Computed values

| formula | symmetry | case | method | result | expt. |
|---|---|---|---|---|---|
| AuPS2 | Pm, #6 | two-dimensional crystal, 1 layer | HSEsol | theoretical VBM–CBM gap 1.64 eV | - |
| Zr10Ga6C | P-31m, #162 | neutral Zr vacancy (site 1 of 3), 34-atom cell | HISS | near-Fermi-level density of states (DOS, window half-width ≈ 0.4 eV) 0.545 states/eV per atom | - |
| HoTl3 | Pm-3m, #221 | - | PET-OMat-S (machine-learned potential) | atomic volume 27.0 Å³/atom | volume = 25.40 Å³/atom (diffraction) |
| ErPd2In | Fm-3m | - | PBEsol+DMFT | largest persistent d-electron local moment in the paramagnet 0.000 Bohr magnetons; highest instantaneous on-site magnetic moment of the d electrons 0.729 Bohr magnetons | - |